DFT results

formula & space group & system & theory & remark & result & experimental value \\
\hline
ScNi2Cd & Fm-3m & - & HSE06 & - & cell volume per atom 15.1 Å3/atom & - \\
HfTa3W4 & P4/mmm & - & PBEsol & - & formation enthalpy -0.02 eV per atom & - \\
WTi3O8 & Immm & biaxially strained by -2.4% in the (001) plane & PBEsol & - & magnetization M 0.01 μB/atom & - \\
Co4Pd3Ni3 & P3m1 & [11-20] axis strained uniaxially by +2% & vdW-DF2 & - & magnetization M 0.98 μB/atom & - \\
ordered Al0.5Ga0.5Te & P4/nmm & biaxially strained by -1.5% in the (001) plane & LDA & doubtful: the k-mesh, or the interpolation on it, may be too coarse & electronic density of states near the Fermi level (within about 0.2 eV) 0.447 states/eV per atom & - \\
InBi & P4/nmm & - & WC & - & theoretical band-gap energy 0.00 eV & - \\
zircon-type YVO4 & - & - & r²SCAN & doubtful & hole effective mass mh* harmonically averaged over directions 4.208 mₑ & - \\
ordered HfMo0.5W0.5O5 & Pm & biaxially strained by +0.5% in the (001) plane & r²SCAN & - & energy relative to the unstrained structure 0.604 meV per atom; ⟨σ∥⟩ (tension positive) 1.813 GPa & - \\
Co3AgCu4In4 & P3m1 & - & r²SCAN & - & magnetization M 0.37 μB/atom & - \\
BaNbS3 & Pm-3m & - & r²SCAN & - & formation enthalpy -1.73 eV per atom & - \\
SrAg2S2 & I41/amd & [100] axis strained uniaxially by -0.75% & r²SCAN & - & theoretical smallest direct gap 2.456 eV & - \\
Rb2CdSnTe4 & I-42m & - & r²SCAN & - & formation enthalpy -0.80 eV per atom & - \\
SrLaVO4 & I4mm & - & HISS & doubtful: it includes the strain energy of another functional's geometry & total energy with respect to the Cmmm structure -0.72 meV per atom & - \\
Pd2AuAgSn4 & P-3m1 & [0001] axis strained uniaxially by +1.5% & r²SCAN & doubtful & energy relative to the unstrained structure 1.068 meV per atom & - \\
Bi4Ti3O12 & I4/mmm & at a pressure of 7.5 GPa & r²SCAN & - & dilatation ΔV/V -4.724 % & - \\
TiO2 & Fd-3m & - & MACE-MPA-0 (machine-learned potential) & - & cell volume per atom 24.9 Å3/atom & TiO2 (P42/mnm): volume 10.40 Å³/atom (diffraction) \\
UCo2 & Fd-3m & - & PBEsol & - & mass density 14.98 g/cm^3; mean nearest-neighbour distance 2.545 Å; lattice parameter a 6.808 Å; ⟨dNN⟩ (Co site, 6-fold coordination) 2.407 Å & density 13.83 g/cm³ (C15), a = 6.99 Å \\
AlB3As4 & R3m & [1-100] axis strained uniaxially by +2% & GFN1-xTB (tight binding) & - & electronic density of states near the Fermi level (within about 0.2 eV) 0.036 states/eV per atom; energy relative to the unstrained structure 3.508 meV per atom; uniaxial tensile stress (negative in compression) 3.812 GPa & - \\
ScPt3Ge & P4mm & - & r²SCAN & - & C33 224.6 GPa; C44 25.66 GPa; Poisson's ratio νH in the Hill approximation 0.346; speed of sound (longitudinal, polycrystalline) 3.958 km s⁻¹; transverse acoustic velocity vT in polycrystalline form 1.923 km s⁻¹; elastic Debye temperature θD 244.8 K & - \\
FePt6Pd & Pmm2 & - & PBEsol+DMFT & - & largest lasting magnetic moment of any d shell in the paramagnetic regime 2.938 μB; maximum short-time (τ = 0) d-shell moment 3.065 μB & - \\
D022 VPt3 & - & - & AM05 & - & magnetization M 0.12 μB/atom & saturation moment per atom 0.025 μB (4.2 K, high-field magnetization to 150 kOe) \\
Hf4ZrSe10 & - & sheet, +1.5% biaxial strain in its plane & HISS+SOC & - & ionization potential (IP) 6.47 eV & - \\
RbKZnSe & F-43m & with the lattice vectors of RbKZnTe & r²SCAN & - & bulk modulus B 9 GPa & - \\
Ga7N2P2As3 & R3m & +2.4% [0001]/[1-100] shear strain & PET-MAD-S 1.6 (machine-learned potential) & - & energy relative to the unstrained structure 1.445 meV per atom; shear stress component 1.075 GPa & - \\
HgInN3O6 & R3 & - & PBE0 & - & theoretical band-gap energy 3.54 eV & - \\
LaV2Si2C & P4/mmm & with the lattice vectors of LaW2Si2C & vdW-DF2 & - & electronic density of states near the Fermi level (within about 0.2 eV) 0.855 states/eV per atom & - \\
Ir2ZnAl & P42/mmc & - & LDA & doubtful: it includes the strain energy of another functional's geometry & ΔE relative to the Fm-3m configuration 2.962 meV per atom & - \\
HgAsP & C2 & - & PBEsol & - & shortest Hg–neighbor distance in the first coordination shell 2.778 Å; distance from mercury to the furthest atom in its first coordination sphere 3.256 Å & - \\
ordered GeSe0.25Te0.75 & Pm & [100] axis strained uniaxially by +1.6% & r2SCAN+rVV10 & doubtful: the gap is so narrow that the bands may be inverted & electron effective mass m* 0.30 mₑ & - \\
LaZnAlGaSn & P4mm & - & PET-OMAD-S (machine-learned potential) & - & lowest zone-center optical phonon frequency (negative if imaginary) -39.64 cm-1 & - \\
ZnTe & P63/mmc & optimized from the NiAs prototype & PET-MAD-S 1.6 (machine-learned potential) & - & cell volume per atom 23.9 Å3/atom & ZnTe (F-43m): volume 28.22 Å³/atom (diffraction) \\
C2I4O2Pt2 & C2/c & - & HSE06+D3(BJ) & - & theoretical band-gap energy 2.56 eV & - \\